V2WMoS8 in Pmm2 (ε_biax = +0.75% in the (010) plane) was studied in PBE+D3(BJ), where its lattice constant a equals 3.169 angstrom, its b-axis lattice constant equals 11.73 angstrom, its lattice parameter c equals 5.501 angstrom, its D_calc equals 5.182 g/cm3, its mean nearest-neighbour (NN) spacing equals 2.362 angstrom and its minimum first-shell distance around Mo equals 2.390 angstrom.
Within GGA-PBEsol, ordered ZnS0.8Te0.2 in I-4m2 (ε_biax = +1.5% in the (001) plane) is found to have a lattice constant a of 3.963 angstrom, a lattice parameter c of 26.81 angstrom, a D_calc of 4.597 g/cm3, a mean nearest-neighbour (NN) spacing of 2.373 angstrom, a minimum first-shell distance around Te of 2.573 angstrom and a largest Te–ligand distance in the first coordination shell of 2.573 angstrom.
Pb2FeBiO6 in Fm-3m (at 5 GPa) was studied in GGA-PBEsol (remark: not the ground state), where its lattice constant a equals 8.044 angstrom, its D_calc equals 9.892 g/cm3 and its mean nearest-neighbour (NN) spacing equals 2.084 angstrom.
Within GGA-PBE, PbTiN2 in R-3m (at 2 GPa) is found to have a lattice constant a of 3.182 angstrom, a lattice parameter c of 17.91 angstrom, a D_calc of 8.980 g/cm3, a mean nearest-neighbour (NN) spacing of 2.258 angstrom, a minimum first-shell distance around Pb of 2.654 angstrom and a largest Pb–ligand distance in the first coordination shell of 2.654 angstrom.
Within r2SCAN+rVV10, CuSn2ZnO4 in P4mm (at 8 GPa) is found to have a lattice constant a of 3.735 angstrom, a lattice parameter c of 7.182 angstrom, a D_calc of 7.131 g/cm3, a mean nearest-neighbour (NN) spacing of 2.011 angstrom, a minimum first-shell distance around O of 1.904 angstrom and a largest O–ligand distance in the first coordination shell of 2.148 angstrom.
Within rev-vdW-DF2, ReAg2Cl6 in R-3 is found to have a lattice constant a of 6.509 angstrom, a lattice parameter c of 16.74 angstrom, a D_calc of 4.984 g/cm3, a mean nearest-neighbour (NN) spacing of 2.409 angstrom, a minimum first-shell distance around Re of 2.370 angstrom and a largest Re–ligand distance in the first coordination shell of 2.370 angstrom. Experiment gives it a = 6.573, c = 16.731 Å (293 K, diffraction).
BaCuTeF in P4/nmm was studied in LDA, where its lattice constant a equals 4.321 angstrom, its lattice parameter c equals 9.105 angstrom, its D_calc equals 6.788 g/cm3 and its mean nearest-neighbour (NN) spacing equals 2.606 angstrom. When it is measured, a = 4.43, c = 9.371 Å (cell quoted from ICSD entry 245624).
Within GGA-PBEsol, Pb2TiSnO6 in Pmm2 (ε_biax = +1% in the (100) plane) is found to have a lattice constant a of 3.969 angstrom, a b-axis lattice constant of 8.015 angstrom, a lattice parameter c of 4.187 angstrom, a D_calc of 8.440 g/cm3, a mean nearest-neighbour (NN) spacing of 2.051 angstrom and a minimum first-shell distance around Ti of 1.768 angstrom.
Within GGA-PBEsol, ZrVF6 in I4/mmm is found to have a lattice constant a of 5.714 angstrom, a lattice parameter c of 8.077 angstrom, a D_calc of 3.225 g/cm3 and a mean nearest-neighbour (NN) spacing of 2.019 angstrom.
Within GGA-PBEsol, Zr2CN in R-3m (ε_biax = -0.75% in the (0001) plane) is found to have a lattice constant a of 3.239 angstrom, a lattice parameter c of 16.08 angstrom, a D_calc of 7.109 g/cm3, a mean nearest-neighbour (NN) spacing of 2.297 angstrom, a minimum first-shell distance around C of 2.294 angstrom and a largest C–ligand distance in the first coordination shell of 2.294 angstrom.
Within GGA-PBEsol, yavapaiite-type BaMoP2O8 (ε_biax = -0.8% in the (001) plane) is found to have a lattice constant a of 8.303 angstrom, a b-axis lattice constant of 5.226 angstrom, a lattice parameter c of 7.782 angstrom, a D_calc of 4.175 g/cm3, a mean nearest-neighbour (NN) spacing of 1.677 angstrom and a minimum first-shell distance around O of 1.519 angstrom. Measurements on BaMoP2O8 (C2/m) find a = 8.178, b = 5.278, c = 7.802 Å (2 K, high-resolution neutron powder diffraction, on the paper's own axes).
Sc2In2Al3N7 in R3m was studied in GGA-PBEsol, where its lattice constant a equals 3.078 angstrom, its lattice parameter c equals 53.01 angstrom, its D_calc equals 5.709 g/cm3, its mean nearest-neighbour (NN) spacing equals 2.150 angstrom, its minimum first-shell distance around Al equals 2.088 angstrom and its largest Al–ligand distance in the first coordination shell equals 2.122 angstrom.